Computed values

ZnMgO2 (Pmmn) / hybrid DFT (HSE06) / computed band gap: 4.12 eV [experiment: Mg0.5Zn0.5O (alloy): band gap = 4.5 eV (film, metastable solid solution)]
ZnP2 (I4122) / DFT (r2SCAN) / mean lattice thermal conductivity at 300 K: 7.625 W/(m K) / lattice thermal conductivity across the c axis at 300 K: 6.481 W/(m K) / lattice thermal conductivity along the c axis at 300 K: 9.912 W/(m K) / mean lattice thermal conductivity at 300 K with a single isotope of each element: 7.804 W/(m K) [experiment: ZnP2 (P41212): thermal conductivity = 14 W/(m K) (single crystal, 300 K)]
Ga2Rb2SeTe3 (C2) / DFT (r2SCAN) / electron effective mass: 0.37 m_e
Cd2AsBr (I-42d) / r2SCAN-L / hole mass (harmonic mean over directions): 0.922 m_e
TaW2N3 (P4/mmm) / DFT (PBEsol) / density of states within about 0.2 eV of the Fermi level: 0.234 states/eV per atom / shear modulus (Hill average): 215.3 GPa / Young's modulus (Hill average): 535.6 GPa / elastic constant C11: 768.0 GPa / elastic constant C12: 118.6 GPa / elastic constant C13: 147.9 GPa
VY2AsO8 (I-4m2) / DD-RSH-CAM / computed band gap: 6.97 eV
Li3PS4 (P-43m) / BLYP / formation energy: -0.96 eV/atom
AgLiB2S4 (I-4) / DFT (LDA) / formation energy: -0.66 eV/atom
V2Mg3O8 (Cmce), +0.5% biaxial strain parallel to (001) / PET-MAD-S 1.6+D3(BJ) (machine-learned potential) / volume: 11.0 Å³/atom
TaTiRh4Al6 (I4/mmm) / DFT (r2SCAN) / density of states within about 0.4 eV of the Fermi level: 0.334 states/eV per atom / highest zone-centre vibration of the computed cell: 400.4 cm⁻¹ / energy of mixing from TiRh2Al3 and TaRh2Al3 in the P4/mmm structure: -9.867 meV/atom
NaSr2NSe (P4/mmm) / hybrid DFT (HSE06) / onset of strong absorption (10 per μm): 2.783 eV / reflectance at 589 nm: 17.41 % / refractive index at 589 nm: 2.411 / extinction coefficient at 589 nm: 0.204 / refractive index at 193 nm: 2.122 / extinction coefficient at 193 nm: 1.242
NbPO5 (P4/nmm), -0.8% biaxial strain in the (100) plane / r2SCAN+D3(BJ)-ATM / volume: 11.9 Å³/atom [experiment: unstrained NbPO5 (P4/n): volume = 11.97 Å³/atom (298 K, diffraction)]
CuIrRuNb (Pmmm) / hybrid DFT (HSE06) / lowest optical phonon at the zone centre (negative if imaginary): 119.7 cm⁻¹
AuNiCa (Imma) / DFT (r2SCAN) / lattice constant a: 5.230 Å / lattice constant b: 5.613 Å / lattice constant c: 7.331 Å / density: 9.128 g/cm³ / mean distance to the nearest neighbour: 2.750 Å
Cd4ZnSeTe4 (Imm2) / r2SCAN0 / computed band gap: 2.37 eV
In2CaO4 (Cmcm), +1.5% biaxial strain parallel to (100) / r2SCAN+D4 / volume: 12.8 Å³/atom